PtSn2, (111) film, about 11 Å thick
functional: PBEsol
length of lattice vector a: 4.566 angstrom
mean nearest-neighbour distance: 2.754 angstrom
geometric thickness (center to center of the outermost atoms): 9.301 angstrom

ordered Sn<sub>0.5</sub>Ge<sub>0.5</sub>O<sub>2</sub> in Cmmm, O<sub>i</sub>[0], 24-site supercell, all Δμ = 0 relative to the elemental phases
functional: AM05
remark: doubtful: it includes the strain energy of another functional's geometry
formation enthalpy: 1.6 eV

TiNb<sub>2</sub>TaC<sub>4</sub> in P2/m, V<sub>Ti</sub>[0], simulation box of 32 atoms
functional: PBEsol
density of electronic states g(E) within roughly 0.4 eV on either side of the Fermi level: 0.291 states/eV per atom

NiZnInSb in P3m1, (11-20) surface, 4.2 Å film
functional: LDA
density of electronic states g(E) within roughly 0.2 eV on either side of the Fermi level: 0.865 states/eV per atom

YIn<sub>2</sub>GaN<sub>4</sub>(010) slab in Cm, thickness t = 5.4 Å
functional: r²SCAN+D3(BJ)
valence band maximum below the vacuum level: 4.6 eV

ordered Ge<sub>0.25</sub>Si<sub>0.75</sub> in Amm2, V<sub>Si</sub>[0] (next to 4 Si), biaxially strained by +0.75% in the (11-20) plane, supercell of 32 atoms, germanium-rich
functional: PBEsol
remark: doubtful
formation enthalpy: 3.2 eV

TiVGeSi<sub>3</sub> in C2
functional: PET-OMAD-S (machine-learned potential)
isotropic shear modulus μ (Hill approximation): 110.7 GPa
modulus of elasticity (Hill average): 265.8 GPa

Ru2RhCo2 in R3m, (11-20) surface, 5.2 Å film
functional: PBEsol
workfunction: 4.6 eV

CsK<sub>3</sub>Se<sub>5</sub>S in P1
functional: PET-OMAD-S+D3(BJ) (machine-learned potential)
formation energy per atom: -0.9 eV/atom

Al2S3 in R-3c, (10-11) surface, 5.0 Å film
functional: r²SCAN+D4
EA: 4.1 eV

manganese monotelluride (MnTe) in P-3m1, V<sub>Te</sub>[0], simulation box of 36 atoms
functional: PBEsol
density of electronic states g(E) within roughly 0.4 eV on either side of the Fermi level: 0.522 states/eV per atom
net spin magnetic moment per cell: 0.088 μ_B
maximum local spin moment: 3.832 μ_B

SnBiSbTe<sub>4</sub> in R3m
functional: optB88-vdW
elastic constant C<sub>13</sub>: 21.22 GPa
elastic constant C<sub>33</sub>: 37.61 GPa
elastic constant C<sub>44</sub>: 25.14 GPa
Poisson's ratio from the Hill-averaged bulk and shear moduli: 0.241

RuCoNi<sub>3</sub>Al<sub>5</sub> in Amm2
functional: PBEsol
magnetization M: 0.1 Bohr magnetons per atom

CdI2-type GeI2 in P-3m1
functional: rev-vdW-DF2
average volume per atom: 36 Å³/atom
expt.: GeI2 (P-6m2): volume = 32.94 Å³/atom (diffraction)

B1 strontium monosulfide, Se<sub>S</sub>, 1 out of 27
functional: PBEsol
substitutional energy: 0.3 eV

GeSeS in Ima2
functional: PBE
calculated energy band gap: 1.1 eV

zinc silicon nitride (ZnSiN<sub>2</sub>) in P3m1
functional: r²SCAN+D3(BJ)
m<sub>e</sub>*: 0.27 m₀

B20 chromium monosilicide(001) slab, thickness t = 9.2 Å
functional: PBE
remark: doubtful
workfunction: 4.3 eV
expt.: CrSi (P213): work function = 3.47 eV (298 K)

Ba3NBi in P63/mmc, (10-10) surface, 20.2 Å film
functional: AM05
valence band maximum below the vacuum level: 2.3 eV

Ga5As3Sb2 in Cm
functional: rev-vdW-DF2
formation energy per atom: -0.2 eV/atom

rock-salt vanadium(IV) carbide in Fm-3m, Sc<sub>V</sub>, 1 out of 16
functional: PBEsol
substitutional energy: 0.3 eV

ordered In<sub>0.5</sub>Ga<sub>0.5</sub>S, freestanding sheet
functional: PBE
valence band maximum below the vacuum level: 6.3 eV

MgSiN2, (110) film, about 10 Å thick (on the ordered crystal's own axes), with Ge for the outermost Mg
functional: HSE06@PBE
valence band maximum below the vacuum level: 6.0 eV

InGaAlAs<sub>3</sub> in P3m1
functional: PET-OMat-S (machine-learned potential)
elastic constant C<sub>44</sub>: 29.12 GPa